AlAs2Ga2Sb(11-20) surface (P3m1, trigonal), 4.1 Å thick layer | hybrid DFT (HSE06) | electron affinity 3.5 eV
BiSbS3 (C2/m), sheet, 2 layers | HSEsol | electron affinity 4.9 eV
O4TiV(1 0 0) surface (Cmmm, orthorhombic), 13.0 Å thick layer | AM05 | magnetic moment 0.2 μB per atom
C2La2Li6SSe (Cm, monoclinic) | AM05 (remark: doubtful) | hole conductivity effective mass (directional harmonic mean) 1.187 m_0
MgO2Zn(1 1 0) surface (P4/mmm, tetragonal), 10.6 Å thick layer | HSE06@PBE | electron affinity 2.8 eV
NbPdS6Ta (Cm, monoclinic), Pd_i⁰, relative to the pure elements, supercell of 27 atoms | rev-vdW-DF2 (remark: doubtful: it includes the strain energy of another functional's geometry) | E_f 0.3 eV
GeMgO3 ilmenite | MACE-MPA-0 (machine-learned potential) | maximum phonon frequency at Γ (simulation cell) 661.6 1/cm
body-centered cubic Mo(1 1 0) surface, 13.4 Å thick layer | MACE-MPA-0 (machine-learned potential) | specific surface energy 2.8 J m⁻²; vs observed: Mo (Im-3m): mean surface energy = 1.96 J/m² (solid at melting point)
Al3GaO6(11-20) surface (R-3, rhombohedral), 7.3 Å thick layer | DFT-PBE | theoretical E_g (direct) 3.058 eV; vs observed: Al3GaO6 (alloy, R-3c): band gap = 7.88 eV (film, XPS energy-loss onset)
Co6FeMn (Pmm2, orthorhombic), Ru_Co (site 5 of 6), 1 out of 24 | DFT-PBE (remark: doubtful) | lattice parameter along the a axis 2.504 Å | lattice parameter b 4.034 Å | lattice parameter c 8.709 Å | avg. dopant–NN distance (12 neighbors) 2.525 Å | relative change in volume per atom 1.053 %
Mg5O6Zn (Cm, monoclinic), V_Mg⁰ (site 5 of 5), 36-atom supercell | DFT-PBEsol | average outward relaxation of the first-neighbor shell around the defect 0.183 Å | maximum host-atom displacement 0.199 Å
HfO10Sc2Y2Zr (Cm, monoclinic) | WC | theoretical band gap E_g 4.5 eV
stishovite (SiO2) (P42/mnm), Al substituting for Si, 1 in 8 | DFT (LDA) | theoretical largest spacing between adjacent energy levels near the Fermi level 5.075 eV | theoretical energy gap between occupied and unoccupied states 0.000 eV; vs observed: undoped SiO2 (P42/mnm): optical gap = 8.75 eV (single crystal, 290 K, optical absorption threshold)
InAl2P3, (010) film, about 12 Å thick ({110} on the underlying cubic axes), with N for the outermost P | PBE+D3(BJ) | valence band maximum below the vacuum level 4.8 eV
AlAs2Ga2P (P3m1, trigonal) | PBE+D3(BJ) (remark: doubtful: it includes the strain energy of another functional's geometry) | formation energy from the elements -0.4 eV/atom
CSi5 (C2/m, monoclinic) | LAK | near-Fermi-level density of states (DOS, window half-width ≈ 0.4 eV) 0.055 states/eV per atom